cubic potassium mercuricyanide [#227] was studied in r²SCAN, where its average volume per atom equals 24.0 Å^3/atom. Experiment gives it a volume of 23.61 Å³/atom (diffraction).

FeB-type titanium monosilicide [#62] was studied in r2SCAN+D4, where its average volume per atom equals 14.6 Å^3/atom.